crystal	symmetry	case	method	remark	result	experiment
BaSrAu2As2	P-3m1	1 + 1 superlattice	AM05	-	bulk modulus K 60 GPa	-
reidite (ZrSiO4)	I4_1/a, #88	-	DD-RSH-CAM	-	strong-absorption onset (α = 10 μm⁻¹) 7.498 eV; R at 589 nm 9.469 %; 589 nm refractive index 1.889; k at 589 nm 0.000; 193 nm refractive index 2.138; k at 193 nm 0.000	ZrSiO4 (zircon, I41/amd): refractive index = 2 (rounded to one decimal, opacifier crystals in glaze)
Ba2 Mg1 S4 Sr1	P2/m, #10	-	GLLB-SC	-	hole effective mass (harmonic mean over directions) 0.674 mₑ	-
IrSn2	Fm-3m	-	mBEEF	-	mean atomic volume 21.1 Å³ per atom	volume = 21.22 Å³/atom (diffraction)
In4TeS	Amm2	-	HSE12s	-	theoretical bandgap energy 0.00 eV	-
In1 O1 P1 Zn1	Pmc2_1, #26	-	WC	doubtful: it includes the strain energy of another functional's geometry	enthalpy of formation -0.72 eV per atom	-
ordered Sn0.5Ge0.5Te	-	two-dimensional structure, untwisted bilayer, Sn over deeper-lying Te	r²SCAN+rVV10	-	near-Fermi-level density of states (DOS, window half-width ≈ 0.2 eV) 0.208 states/eV per atom; binding energy per unit area between the two layers 0.341 J/m²	-
CsRbZn2SbP	P3m1	1 + 1 superlattice	r²SCAN	-	mean atomic volume 31.4 Å³ per atom	-